Calculated properties

| Crystal | Symmetry | Case | experimental value | Method | Remark | Calculated E_gap [eV] |
|---|---|---|---|---|---|---|
| Rb2CaSe2O8 | R-3m | keeping the Rb2PbSe2O8 lattice | - | GW (G0W0@HSE06) | - | 7.56 |
| Hf2Rh2Zn | Immm | - | - | DFT-PBEsol | - | 0.00 |
| Zr8Co4SnSb3 | Cm | - | - | DFT-PBEsol | - | 0.00 |
| LuZrSi2 | Amm2 | on the lattice of YLuSi2 | - | MS-B86bl | - | 0.00 |
| SrLuF5 | Immm | - | - | DFT-HSE06 | - | 8.27 |
| In2Ga3P4Sb | Cm | +2.4% uniaxial strain along [010] | - | r2SCAN0 | - | 2.31 |
| C4H3As3 | Pc | - | - | HSE06+D3 | - | 2.84 |
| BiNO2F6 | Cmmm | - | - | PBE0 | - | 6.01 |
| rutile magnesium fluoride | P42/mnm | - | band gap = 12.2 eV | QSGW | - | 13.78 |
| AlBiSe | Cmc21 | - | - | vdW-DF2 | - | 0.00 |
| Cu2ZnGeTe4 | I-4 | +1.5% uniaxial strain along [001], other dimensions held | - | HSE12 | - | 0.77 |
| FeCo3Ni3 | Cm | - | - | HISS | - | 0.00 |
| ZrIr6Al | P4/mmm | under uniaxial strain of +1% in the [001] direction | - | BLYP | - | 0.00 |
| OsTlCl6 | R-3m | - | - | HLE17 | - | 1.07 |
| Ba2BiTaO6 | C2/m | under uniaxial strain of -4.5% in the [010] direction, other dimensions fixed | Ba2BiTaO6 (R-3): band gap = 3.2 eV (film, 40 nm, optical absorption) | DFT-HSE06 | - | 3.20 |
| Mo2W2PdPt7 | Pmm2 | ε_biax = -1.5% in the (001) plane | - | DFT-PBEsol | - | 0.00 |
| CuAg3Hg2Si2S8 | P1 | - | - | M06-HF | - | 6.99 |
| sulphur trioxide | P21/c | +4.5% shear deformation between [001] and [010] | - | r2SCAN+D3(BJ) | - | 6.14 |
| CoNiAl4O8 | F-43m | - | - | LDA+U | not the ground state | 0.00 |
| ordered LaLiHf0.5Zr0.5Pt2 | C222 | - | - | DFT-PBEsol | - | 0.00 |
| ScTaNb | P3m1 | - | - | DFT-HSE06 | - | 0.00 |
| Ca2PN3 | Cmce | - | - | DFT-HSE06 | - | 3.88 |
| PbLaFeSnO6 | Pc | - | - | DFT-HSE06 | not the ground state | 2.79 |
| C6H5NO3 | P21/m | external pressure of 2 GPa | - | HSE06+D3 | - | 3.67 |